r²SCAN+rVV10 run on KPbSnH (space group P3m1, no. 156) finished: volume = 28.5 Å³ per atom
r²SCAN+D4 run on YScSe3 (space group Cmcm, no. 63) finished: highest vibration at Γ, without the longitudinal shift = 274 cm⁻¹, frequency of the strongest Raman line = 185 cm⁻¹, share of the strongest Raman line in the spectrum's area = 58 %
r²SCAN+rVV10 run on NaGaTe2 (space group I4/mcm, no. 140) finished: volume = 28.3 Å³ per atom
DFT-PBEsol run on Lu3ScPb2Te2 (space group P3m1, no. 156) finished: product of λ and the phonons' mean square energy = 33 meV², logarithmic mean energy of the phonons that couple = 10.7 meV
DFT-r2SCAN run on KPd6B2 (space group P-31m, no. 162) finished: root-mean-square Fermi velocity = 7.98 10⁵ m/s, ratio of the middle to the lowest plasma frequency = 3.1
DFT-r2SCAN run on Li2PdH4 (space group Cmce, no. 64) finished: formation energy = -0.35 eV per atom
a learned potential, harmonic, on a structure that the potential relaxed and DFT didn't run on CuZn2InO4 (space group P-3m1, no. 164) finished: lowest optical phonon at Γ (negative if imaginary) by a learned potential = 58 cm⁻¹, highest phonon at Γ without the LO shift by a learned potential = 681 cm⁻¹, lowest phonon among the waves that double the cell (negative if imaginary) by a learned potential = 26 cm⁻¹, most imaginary phonon (negative, or 0 if there is none) by a learned potential = 0 cm⁻¹, top of the phonon spectrum by a learned potential = 694 cm⁻¹, mean phonon frequency by a learned potential = 328 cm⁻¹
r²SCAN+rVV10 run on Na3BP2 (space group P21/c, no. 14) finished: formation energy = -0.45 eV per atom
DFT-r2SCAN run on SmRuGe (space group Pnma, no. 62) finished: volume = 19.3 Å³ per atom [measured: volume = 19.11 Å³/atom (diffraction)]
DFT-r2SCAN run on α-PbO2-type zinc fluoride finished: calculated least direct gap = 4.42 eV [measured: ZnF2 (P42/mnm): band gap = 7.0 eV]
r²SCAN+rVV10 run on CsK2P11 (space group C2) finished: net magnetic moment = 0.00 μB per atom
DFT-r2SCAN run on Mg3Co(CN)3 (space group P63/m, no. 176) finished: net magnetic moment = 0.00 μB per atom
DFT-r2SCAN run on BaMgHF3 (space group Cmc21) finished: electronic permittivity by r2SCAN = 2.54
r²SCAN+D4 run on tungsten thiotetrachloride (space group P-1, no. 2) finished: net magnetic moment = 0.00 μB per atom
DFT-HSE06 run on cubic perovskite cesium germanium tribromide finished: calculated band gap = 1.02 eV
r²SCAN+rVV10 run on BaSn3I8 (space group R-3m) finished: calculated band gap = 1.96 eV
DFT-HSE06 run on Rb(AsF3)(BF4) (space group P1) finished: calculated band gap = 7.82 eV
PBEsol, harmonic run on LiMgSn4 (space group P4/mmm, no. 123) finished: lowest optical phonon at Γ (negative if imaginary) by PBEsol = 23 cm⁻¹, highest phonon at Γ without the LO shift by PBEsol = 291 cm⁻¹, lowest phonon among the waves that double the cell (negative if imaginary) by PBEsol = 13 cm⁻¹, most imaginary phonon (negative, or 0 if there is none) by PBEsol = 0 cm⁻¹, top of the phonon spectrum by PBEsol = 293 cm⁻¹, mean phonon frequency by PBEsol = 111 cm⁻¹
DFT-r2SCAN run on ScRh2Zn3 (space group P-3m1, no. 164) finished: formation energy = -0.52 eV per atom
DFT-r2SCAN run on ZrTi3H4 (space group Pmmm, no. 47) finished: volume = 10.7 Å³ per atom
DFT-HSE06 run on barium disulfide (space group C2/c, no. 15) finished: electronic permittivity = 4.35, lowest optical vibration at Γ = 66 cm⁻¹, highest vibration at Γ, with the longitudinal shift = 491 cm⁻¹
r²SCAN+rVV10 run on Bi2I5Cl (space group P1, no. 1) finished: density = 5.45 g/cm³, energy above competing phases = 12 meV/atom, cohesive energy = 2.33 eV/atom
G0W0 with spin-orbit coupling run on Li2SnGeS4 (space group Cm, no. 8) finished: calculated band gap = 3.05 eV
DFT-r2SCAN run on CsAu4 (space group P-6m2, no. 187) finished: formation energy = -0.11 eV per atom